compound  symmetry  case  functional  remark  result  lab value
hexagonal AlAgZr  #194  -  PET-MAD-S 1.6 (machine-learned potential)  -  modulus of rigidity (Hill average) 47.21 GPa; Hill-averaged Young's modulus 123.0 GPa; elastic modulus C11 188.6 GPa; elastic modulus C12 67.91 GPa; elastic modulus C13 81.89 GPa; elastic modulus C33 115.4 GPa  -
MnB2GeO6  R-3  neutral O vacancy, 40-atom cell, from the pure elements  HSE  doubtful: it includes the strain energy of another functional's geometry  defect formation energy 5.7 eV  -
tetragonal CaFAt  #129  -  PET-MAD-S 1.6+D3(BJ) (machine-learned potential)  -  min. optical phonon freq. at Γ (imag. as negative) 40.06 cm-1  -
orthorhombic AlGaNAs (100) surface  #31  3.5 Å thick  HISS  doubtful: it includes the strain energy of another functional's geometry  E_surf 0.6 J m⁻²  -
orthorhombic AlGa5N6  #21  neutral interstitial N (N_i), 24-site supercell  HSE  doubtful  calculated maximum gap around the Fermi energy 2.027 eV  -
orthorhombic CuCdCa2O4  #65  -  MACE-MPA-0 (machine-learned potential)  -  alloy formation enthalpy from the P4/mmm parent compounds CaCuO2 and CaCdO2 6.230 meV/atom  -
monoclinic Zn8Cd2Se3S5Te2  #5  -  SevenNet-l3i5 (machine-learned potential)  -  ΔE_f -0.7 eV/atom  -
tetragonal FeHfGe  #129  neutral interstitial Hf (Hf_i), 24-site supercell  PBEsol+DMFT  -  long-time d-shell moment in the paramagnet (maximum over sites) 0.258 μB; maximum instantaneous local moment of a d shell 1.721 μB  -
cubic BaO  #216  -  DFT-LDA  -  modulus of rigidity (Hill average) 9.24 GPa; Hill-averaged Young's modulus 26.34 GPa; elastic modulus C11 64.09 GPa; elastic modulus C12 56.14 GPa; elastic modulus C44 16.07 GPa; Poisson's ratio ν_H in the Hill approximation 0.425  BaO (Fm-3m): Poisson's ratio = 0.297 (isotropic average of measured elastic constants); BaO (rock salt, Fm-3m): shear modulus = 35.37 GPa (298 K, adiabatic, Hill average of single-crystal constants, ultrasonic pulse)
rhombohedral CrSb3S8  #166  sheet, 1-layer  PBEsol+DMFT  -  long-time d-shell moment in the paramagnet (maximum over sites) 2.138 μB; maximum instantaneous local moment of a d shell 2.710 μB  -
cubic AuRhMg2  #225  Cu on the Rh site (Cu_Rh), substitution level 1/8  HSE  -  substitution energy 1.1 eV  -
trigonal Zn2MgP2 (11-20) surface  #164  5.9 Å thick  WC  -  IP 5.0 eV  -
trigonal Nb10Ge7 (10-11) surface  #162  8.4 Å thick  GGA-PBEsol  -  E_vac − E_F 3.9 eV  -
trigonal In3AuSr3Ge2  #157  neutral In on the Ge site (In_Ge), pure-element reservoirs, 27-atom supercell  HSE  doubtful: it includes the strain energy of another functional's geometry  defect formation energy 0.7 eV  -
orthorhombic MoY3C3  #63  neutral Mo on the Y site (Mo_Y) (site 1 of 2), 28-site supercell  HSE  -  N(E) within ~0.4 eV of E_F 0.245 states/eV per atom  -
orthorhombic BiY4Te2S  #74  -  OFR2  -  N(E) within ~0.4 eV of E_F 0.496 states/eV per atom  -
monoclinic Sn4Pt3  #12  -  PET-OMat-S (machine-learned potential)  -  volume 21 Å³/atom  -
MgPbSe2  C2/m  (100) surface, 16.2 Å film  HSE  -  calculated band gap 1.5 eV  -
cubic Mo (001) surface  #223  5.6 Å thick  r²SCAN  -  E_vac − E_F 4.1 eV  Mo (bcc, Im-3m): work function = 4.53 eV (single crystal, (001) face)
tetragonal WHf2Si2 (100) surface  #127  16.5 Å thick  r2SCAN+SOC  doubtful: it includes the strain energy of another functional's geometry  E_surf 2.8 J m⁻²  -
MnGeTe3  R-3  -  r2SCAN+rVV10  -  volume 28 Å³/atom  -
tetragonal AlBa4  #87  -  r²SCAN  -  volume 53 Å³/atom  -
rhombohedral SnSb2Te4  #166  Cl on the Te site (Cl_Te) (3-fold site), substitution level 1/16  rVV10  -  calculated energy gap between occupied and unoccupied states 0.000 eV  -
trigonal Cu2SrSe2  #164  neutral Sr-site vacancy (V_Sr), 45-site supercell  r²SCAN  -  mean outward NN displacement Δr around the defect -0.031 Å; largest displacement of a host atom 0.087 Å  -
Ni2V4P3  -  (010) film, ~10 Å slab cut parallel to {10-10} of the hexagonal parent structure, with Nb occupying the outermost V sites  r²SCAN  -  N(E) within ~0.2 eV of E_F 0.685 states/eV per atom  -
Hf5Fe4Cu  P4/mmm  (101) surface, 9.1 Å film  GGA-PBEsol  -  calculated band gap 0.0 eV  -
tetragonal Pt8Ti  #139  Li on the Pt site (Li_Pt) (next to 11 Pt and 1 Ti), doped with 6.25% lithium  optB88-vdW  -  N(E) within ~0.4 eV of E_F 0.747 states/eV per atom  -
triclinic Zn6HgTe7  #1  neutral Te-site vacancy (V_Te) (site 2 of 7), pure-element reservoirs, 28-atom supercell  PET-MAD-S 1.6+D3(BJ) (machine-learned potential)  -  defect formation energy 3.5 eV  -
orthorhombic Ni6CoFeB4  #38  -  PET-OMat-S (machine-learned potential)  -  shear sound speed (polycrystalline) 3.503 km s⁻¹; Debye temperature (elastic) 567.1 K  -
SrLa4Te5  I4/mmm  (100) surface, 4.5 Å film  HSE  doubtful: it includes the strain energy of another functional's geometry  E_surf 0.7 J m⁻²  -
cubic AlLuF6  #225  -  GGA-PBEsol  doubtful  hole conductivity effective mass (directional harmonic mean) 5.753 m₀  -
Ga4Al3P7  R3  O substituting for P (site 3 of 3), 1 in 21  r2SCAN+rVV10  -  substitution energy -0.2 eV  -